Within PBEsol, SrMg2Cu (Cmcm) is found to have a volume of 24.4 Å³ per atom.
Within r2SCAN+D3(BJ), V3Hf (P4/nmm, No. 129) is found to have a volume of 15.2 Å³ per atom.
VFe2NiPt (P2/m) (1 + 1 superlattice) was studied in MACE-MPA-0 (machine-learned potential), where its volume equals 12.7 Å³ per atom.
rock-salt yttrium(III) nitride (Fm-3m, No. 225) was studied in PBEsol, where its volume equals 14.3 Å³ per atom. As measured, it has a volume of 14.50 Å³/atom (diffraction).
TaCd2N3 (Cmc21, No. 36) was studied in PET-OMAD-S (machine-learned potential), where its volume equals 15.1 Å³ per atom.
TiTa (P4/nmm, No. 129) (4/4 SL) was studied in EAM (force field), where its volume equals 17.9 Å³ per atom.
YLiMg2 (P4/mmm, No. 123) (1/1 SL) was studied in WC, where its volume equals 23.7 Å³ per atom.
Within SevenNet-l3i5 (machine-learned potential), tetragonal scheelite BiVO4 (I41/a) is found to have a volume of 13.2 Å³ per atom. Experiment gives BiVO4 (Pbcn) a volume of 13.51 Å³/atom (diffraction).
Within MACE-MPA-0 (machine-learned potential), Na2ZnFeF6 (Amm2) (2 + 2 superlattice) is found to have a volume of 12.5 Å³ per atom.
ordered GeAs0.5P0.5 (Amm2, No. 38) (3/3 SL) was studied in r2SCAN, where its volume equals 19.1 Å³ per atom.
Within HSEsol+SOC, LuYGe2 (Pbcm, No. 57) (2/2 SL) is found to have a volume of 21.3 Å³ per atom.
Within PBEsol, YSiGe (I-4m2, No. 119) (1/1 SL) is found to have a volume of 19.9 Å³ per atom.
Within HSE06, Pt2Mg3Ag3 (R-3m) (1 + 1 superlattice) is found to have a volume of 16.9 Å³ per atom.
ZnAlAu (P4/mmm, No. 123) (4/4 SL) was studied in SevenNet-0 (machine-learned potential), where its volume equals 18.8 Å³ per atom.
CsSbTe2 (R3m, No. 160) was studied in rMS-RPBEl, where its volume equals 41.2 Å³ per atom.
Within r2SCAN, hexagonal SnNi3 is found to have a volume of 12.6 Å³ per atom. In the lab, it shows a volume of 12.89 Å³/atom (diffraction).